Computed values

CaCdBi [I4/mmm, #139]
functional: HSE12+SOC
density of states within about 0.2 eV of the Fermi level: 0.199 states/eV per atom

AgGa₃ [P4/mmm, #123]
functional: r²SCAN
calculated band gap: 0.0 eV

L12 Fe₃Ga, +2% (001) biaxial strain
functional: DFT-LDA
density of states within about 0.2 eV of the Fermi level: 0.640 states/eV per atom
mean Fermi velocity: 2.637 10⁵ m/s
spin polarisation near the Fermi level: -1.53 %
largest spin moment on one atom: 2.306 μB
energy relative to the unstrained cell: 2.576 meV/atom
mean in-plane stress, positive in tension: 1.445 GPa
observed: unstrained Fe3Ga (Fm-3m): ordered moment 2.5 μB (for Fe)

ZrSn₃S₈ [R3̄m, #166]
functional: GGA-PBEsol
hole mass (harmonic mean over directions): 0.849 m_e
shear modulus (Hill average): 24.38 GPa
Young's modulus (Hill average): 60.52 GPa
elastic constant C11: 77.58 GPa
elastic constant C12: 22.66 GPa

BiSO₃F [P2₁/m, #11]
functional: HSE
bulk modulus: 40 GPa

Rb2NaRhH6 [P-3m1]
functional: rev-vdW-DF2
energy of formation: -0.3 eV per atom

ErLuV₂O₈ [I4̄, #82]
functional: GGA-PBEsol
net moment: 0.2 μB per atom

K₂AlGaSe₄ [I4̄, #82]
functional: GGA-PBEsol
mean electron mass: 0.26 electron masses

MgCd₂S₂Se [I4̄m2, #119], +2.4% (001) biaxial strain
functional: r²SCAN
strain normal to the (001) plane: -3.808 %

BeSe [P3̄m1, #164]
functional: r2SCAN+D3(BJ)
volume: 18 Å³ per atom

SbAsTe₃ [Cm, #8]
functional: r2SCAN+D3(BJ)
lowest optical phonon at the zone centre (negative if imaginary): 31.18 cm⁻¹

SrAu5 [F-43m]
functional: optB88-vdW
lowest optical phonon at the zone centre (negative if imaginary): 40.90 cm⁻¹